Computed values

Within optB88-vdW, a sheet of WSSe (Cm) (3 layers) (remark: doubtful) is found to have an IP of 5.16 eV.
Within DFT-PBEsol, the (11-20) surface of ZrSiC2 (P63mc) (6.6 Å film) is found to have an IP of 3.55 eV.
Within DFT-PBEsol, the (101) face of tetragonal SnSi₂ (#141) (12.0 Å film, hydrogen-capped) is found to have an IP of 4.33 eV.
The (100) face of orthorhombic In₃PAsSb (#44) (10.9 Å film) was studied in DFT-HSE06, where its IP equals 5.03 eV.
The (0001) surface of beta-Si3N4 (P63/m) (5.9 Å film) was studied in DFT-PBE, where its IP equals 6.14 eV.
The (112̄0) face of trigonal H₂Cd₂O₂BrCl (#156) (3.7 Å film) was studied in DFT-HSE06, where its IP equals 8.35 eV.
Within PBE+D3, a 2D sheet of trigonal ordered SnSe₀.₂₅S₁.₇₅ (#156) (2 layers) (remark: doubtful) is found to have an IP of 6.53 eV.
Within DFT-HSE06, the (100) face of orthorhombic SnSi₂Ge₃ (#31) (8.1 Å film, hydrogen-capped) is found to have an IP of 4.95 eV.
The (100) surface of GeSiO4 (Pmn21) (7.0 Å film) was studied in DFT-PBE, where its IP equals 6.91 eV.
A thin film exposing the (112̄0) face of ordered Cd₀.₂₅Zn₀.₇₅S (about 8 Å thick (on the ordered crystal's own axes)) was studied in DFT-PBE, where its IP equals 6.18 eV.
Within TPSS, a sheet of HSnPO3 (Cc) (1 layer) is found to have an IP of 6.12 eV.
Within DFT-PBEsol, the (110) face of cubic InN (#216) (8.8 Å film) is found to have an IP of 5.24 eV.
Within HSE06@PBE, a sheet of beta-GaSe (P63/mmc) (3 layers) is found to have an IP of 5.70 eV. In the lab, GaSe (phase not stated) shows an ionisation energy of 5.4 eV.
The (112̄0) face of trigonal Cd₂AsCl (#156) (6.7 Å film) was studied in RPBE, where its IP equals 5.12 eV.
The (010) surface of Mg2STe (Cm) (8.7 Å film) was studied in DFT-HSE06, where its IP equals 6.25 eV.
Within DFT-PBEsol, the (112̄0) face of trigonal ordered In₀.₅Ga₀.₅P₀.₅As₀.₅ (#156) (6.1 Å film) is found to have an IP of 5.31 eV.
A 2D sheet of 3R-WS₂ (#160) (2 layers) was studied in r2SCAN+rVV10 (remark: doubtful), where its IP equals 5.39 eV. When WS2 (R3m) is measured, the ionisation energy is 5.74 eV (film, 1 layer).
A 2D sheet of rhombohedral Tl₂O (#166) (2 layers) was studied in PBE+D3(BJ), where its IP equals 4.68 eV.
A 2D sheet of monoclinic TaReS₄ (#6) (2 layers) was studied in HSEsol (remark: doubtful), where its IP equals 5.82 eV.
Within PBE+D3, the (100) face of orthorhombic GaAl₂Sb₂As (#44) (10.7 Å film) is found to have an IP of 4.77 eV.
A 2D sheet of hexagonal InTe (#187) (3 layers) was studied in r2SCAN+D3(BJ), where its IP equals 5.12 eV.
The (001) face of monoclinic AlTaO₄ (#12) (12.4 Å film) was studied in DFT-PBE, where its IP equals 6.83 eV.
The (11-20) surface of GaAlNP (P3m1) (3.5 Å film) was studied in DFT-r2SCAN, where its IP equals 5.79 eV.
A sheet of SnBiSbTe4 (R-3m) (2 layers) was studied in DFT (LDA), where its IP equals 5.06 eV.